tetragonal Ba2MoPdTe4 in P42/mcm; r2SCAN; net moment 0.25 μB per atom
tetragonal AgF6FeRb in I-4m2; HSE06; volume 16.6 Å³ per atom
rhombohedral SSc2Se in R3m; r2SCAN; energy of formation -1.98 eV per atom
Ni4N in Pm-3m; r2SCAN+DMFT at 600 K with a fixed double counting; magnetic ions' share of the states at the poorer edge of the gap by DMFT, taken as 0 if there is no gap or a wide band sets it 0.00 %
rhombohedral HgPRb2 in R-3m; HSE06; calculated band gap 1.88 eV
rhombohedral Mn2O3 in R-3; r2SCAN+U; bulk modulus 177 GPa [measured: Mn2O3 (phase not stated): bulk modulus = 169.1 GPa]
tetragonal RhTaZn in P4/nmm; r2SCAN; density 12.84 g/cm³; energy above competing phases 89 meV/atom; cohesive energy 5.35 eV/atom; states at Fermi level 0.49 per eV per atom
Fe2SiO4 in I-42d; r2SCAN+U; largest atomic moment 3.38 μB; magnetisation 0.00 T; lead of parallel spins over the best other order -32 meV per magnetic atom [measured: Fe2SiO4 (Pnma): ordered moment = 4.4 μB (single crystal, for Fe, single-crystal neutron diffraction)]
orthorhombic FeNbTe2(010) surface in Pmna; r2SCAN; surface energy 0.05 J/m²
RhPd2 in P4/nmm; r2SCAN (remark: the magnetic order is undecided); largest atomic moment 0.43 μB; magnetisation 0.22 T; size of the spin polarisation at Fermi level 40 %; lead of parallel spins over the best other order 0.0 meV per magnetic atom
rhombohedral Cu2FeO7Sc3 in R3m; r2SCAN+U; gain of a spin spiral over the lowest collinear order 16.5 meV per magnetic atom; twist of the spin spiral 369 ° per nm; period of the spin spiral 10 Å; angle from collinear of the spiral's nearest spins that turn 60 °
orthorhombic MgSe3Zr in Fddd; r2SCAN+rVV10; net moment 0.00 μB per atom
tetragonal Au2MnZr in P4/nmm; r2SCAN; energy of formation -0.46 eV per atom
tetragonal CuNi5SbSe2 in I-4m2; r2SCAN; bulk modulus 116 GPa
orthorhombic CoNi8Si2 in Immm; r2SCAN (remark: the magnetic order is undecided); net moment 0.00 μB per atom
Ta2MoFe6 in R-3m, double counting: fixed, bands: pbesol, kelvin: 600; PBEsol+DMFT at 600 K with a fixed double counting, paramagnetic; paramagnet's gap by DMFT 0.0 eV; mass enhancement by DMFT 1.61; electronic heat capacity coefficient γ by DMFT, per formula unit 52.2 mJ/(mol K²); paramagnet's largest lasting local moment along one axis by DMFT 0.65 μB; largest instantaneous local moment along one axis by DMFT 1.91 μB
rhombohedral AsB3O6 in R3; derived from diffusion Monte Carlo on cohesion (with LDA's fixed nodes) and from the RPA on formation and cohesion (on r2SCAN's orbitals); shortfall of the RPA's cohesive energy 0.32 eV per atom
orthorhombic InMgMoO4 in Imma; r2SCAN+U; calculated band gap 1.41 eV
cubic Cu2MgO4 in Fd-3m, start: HSE06; spin-polarised G0W0 from HSE06 (with r2SCAN+U's spin-orbit coupling added); band gap by G0W0 from HSE06 with spin-orbit coupling 2.59 eV; splitting of the conduction edge between the spins by G0W0 from HSE06 with spin-orbit coupling 3.35 eV; margin from the conduction edge up to the lowest empty d level by G0W0 from HSE06 with spin-orbit coupling 0.00 eV
orthorhombic BeH2 in Pnma; r2SCAN; mass that the first step gives off as H2 18.28 %
orthorhombic InPTe2Zn2 in Imm2; r2SCAN+rVV10; shear modulus 27 GPa; Young's modulus 71 GPa
monoclinic GeS2 in C2/c; r2SCAN+rVV10; density 3.17 g/cm³; energy above competing phases 197 meV/atom; cohesive energy 3.61 eV/atom [measured: GeS2 (orthorhombic, Fdd2): density = 2.94 g/cm³ (single crystal); GeS2 (phase not stated): cohesive energy = 3.63 eV per atom (heats of formation)]
orthorhombic FeRuY in Imma; r2SCAN; largest atomic moment 2.84 μB; magnetisation 0.61 T; size of the spin polarisation at Fermi level 15 %; lead of parallel spins over the best other order 32 meV per magnetic atom
CuZn2O3 in P-4m2; r2SCAN; largest atomic moment 0.60 μB; magnetisation 0.00 T; lead of parallel spins over the best other order -25 meV per magnetic atom